Computed values

At the r2SCAN level, Y2S3 (yttrium sesquisulfide) (Fddd, #70) shows an electron effective mass of 0.48 electron masses. According to PBEsol, Cu4AlGa2BS8 (C2, #5) (biaxial ε_∥ = -1.5%, (001) plane) has a mean in-plane stress, positive in tension of -2.687 GPa. At the r2SCAN level, TiNbSb (Pnma, #62) shows a density of states within about 0.4 eV of the Fermi level of 0.553 states/eV per atom, a shear modulus (Hill average) of 60.11 GPa, a Young's modulus (Hill average) of 156.9 GPa, an energy relative to the I4mm structure of -35.85 meV/atom, a Poisson's ratio (Hill average) of 0.306 and a longitudinal speed of sound in a polycrystal of 5.332 km/s. At the LDA level, Sc5Pt4Sn (P4/mmm, #123) shows a density of states within about 0.2 eV of the Fermi level of 0.665 states/eV per atom. According to PBEsol, LiCd2GaS4 (I-4, #82) (+4.5% biaxial strain parallel to (001), zero out-of-plane strain) has an electron effective mass of 0.19 electron masses. According to PBEsol, Cr3Fe3Ge2 (R32, #155) (using the Cr3Mo3Ge2 cell parameters) has a magnetic moment of 0.70 μB per atom. According to HSE06, HfMn2Zn3 (P4/mmm, #123) (using the HfTi2Zn3 cell parameters) has a bulk modulus of 94 GPa. At the LDA level, rhombohedral graphite (C) (R-3m) shows a volume of 8.4 Å³ per atom. Experimentally, C (R-3m) has a volume of 8.74 Å³/atom (diffraction).